DFT results

Crystal & Space group & Case & Theory & Remark & Result & expt. \\
\hline
Ta8C5 & R-3m & - & r2SCAN & - & density of states within about 0.4 eV of the Fermi level 0.394 states/eV per atom & - \\
ordered Sn$_{0.25}$Ge$_{0.125}$Si$_{0.625}$ & Pmm2 & neutral H in an interstitial position, 32-atom supercell, elemental reference states & MACE-MPA-0 (machine-learned potential) & - & formation energy 0.67 eV & - \\
BiSbSeTe$_2$ & R3m & 2D form, 2 monolayers & PET-OMAD-S+D3(BJ) (machine-learned potential) & - & cleavage energy 0.71 J/m2 & - \\
face-centered cubic palladium & - & neutral single vacancy, 27-atom supercell, elemental reference states & RPBE & doubtful: it includes the strain energy of another functional's geometry & formation energy 0.87 eV & Pd (fcc, Fm-3m): vacancy formation energy = 1.85 eV \\
Al$_2$AsI & Cm & - & rVV10 & - & density 3.621 g/cm³; mean distance to the nearest neighbour 2.571 Å; lattice constant a 16.41 Å; lattice constant b 4.120 Å; lattice constant c 10.88 Å; β of the conventional cell 107.0 ° & - \\
magnesium metavanadate & C2/m & (110)-oriented surface, thickness t = 9.6 Å & LDA & - & ionization potential 7.65 eV & - \\
1T-hafnium disulfide & P-3m1 & - & PBE0@PBE & - & computed band gap 2.39 eV & band gap = 2.06 eV (an indirect gap, at 20 K, by optical transmittance and thermoreflectance, on a single crystal) \\
wurtzite gallium arsenide & - & Pb-on-Ga substitution, on 1 of 24 sublattice sites & PBEsol & doubtful & net spin moment of the cell 0.232 μB; largest spin moment on one atom 0.021 μB & - \\
cubic potassium borohydride & F-43m & (110)-oriented surface, thickness t = 9.5 Å & r2SCAN & doubtful: it includes the strain energy of another functional's geometry & surface energy 0.25 J/m2 & - \\
ordered In$_{0.75}$Ga$_{0.25}$P & P-43m & - & r2SCAN & - & formation energy -0.40 eV/atom & - \\
rock-salt gallium nitride & - & (001)-oriented surface, thickness t = 6.4 Å & PBE & - & mean distance to the nearest neighbour 2.113 Å; distance between the film's outermost nuclei 4.276 Å; shortest distance between two atoms 2.089 Å & - \\
LiSrIn$_3$P$_4$ & P-43m & - & PBEsol & - & computed widest gap near the Fermi level 0.413 eV; computed gap between filled and empty levels 0.413 eV & - \\
YRu$_2$Si$_2$ & I4/mmm & (100)-oriented surface, thickness t = 8.3 Å & PBE & - & work function 4.40 eV & - \\
TiW$_2$ & P-3m1 & (11-20)-oriented surface, thickness t = 6.7 Å & PBEsol & - & surface energy 3.01 J/m2 & - \\
CdZnSnO4 & Pmc21 & - & PBE & - & lattice constant a 3.293 Å; lattice constant b 5.291 Å; lattice constant c 10.82 Å & - \\
Ge$_5$Si & P3m1 & (11-20)-oriented surface, H-terminated 6.1 Å slab & LDA & doubtful: it includes the strain energy of another functional's geometry & surface energy relative to the bulk and H2 molecules 0.134 J/m² & - \\